Computed values

Within PBEsol+DMFT, W_Ti in Ti₂FeCoSb₂ in No. 115 (1 of 8 replaced) is found to have a largest long-lived d-shell local moment in the paramagnetic state of 0.464 Bohr magnetons and a highest instantaneous on-site magnetic moment of the d electrons of 1.722 Bohr magnetons.
Within MS-B86bl, Na_Ti in B11 TiAu in No. 129 (5% Na substitution) is found to have a DOS near EF (about ±0.4 eV) of 0.669 states/eV per atom.
Within DFT-PBEsol, a slab cut parallel to the (001) plane of Y₂Sb (roughly 8 Å in thickness, outermost Y sites occupied by Sc) is found to have an average distance from each atom to its closest neighbor of 3.124 Å, a separation of the outermost nuclei along the surface normal of 5.104 Å and a shortest interatomic distance between a substituted site and the remainder of the film of 3.125 Å.
Within r2SCAN+SOC, Lu substituting for Y in Y4ScSe4 in I4/m (1 in 16) is found to have a DOS near EF (about ±0.4 eV) of 0.631 states/eV per atom.
Within DFT-r2SCAN, Nb₄NiAs in No. 124 is found to have a calculated bandgap energy of 0.00 eV.
Within DFT-r2SCAN, Bᵢ (q = 0) in ordered Zr₀.₄Ti₀.₆N in No. 71 (50-atom host supercell) is found to have a largest displacement magnitude among host-lattice atoms of 1.377 Å.
Ir₄Zn₅ in No. 139 was studied in DFT-PBEsol, where its V/N equals 13.6 A^3/atom.
V_Ca (q = 0) in Ca₂Zn₇Ga in No. 115 (30-atom simulation cell, with respect to the elemental phases) was studied in PET-MAD-S 1.6 (machine-learned potential), where its E_form equals 3.16 eV.
Within DFT-PBEsol, alpha-cristobalite germanium oxide is found to have a V/N of 14.9 A^3/atom. In the lab, GeO2 (P42/mnm) shows a volume of 9.20 Å³/atom (diffraction).
Within r2SCAN+SOC, the (10-10) surface of Hf6PtSe2 in P-62m (12.8 Å film) is found to have a calculated bandgap energy of 0.00 eV.
Li substituting for Hg in AgHg2InTe4 in I-42m (1 in 8) was studied in MACE-MPA-0 (machine-learned potential), where its ΔE_sub equals -1.25 eV.
Ta4CrMo5C4N6 in P3m1 (far pair) was studied in OFR2, where its DOS near EF (about ±0.4 eV) equals 0.264 states/eV per atom.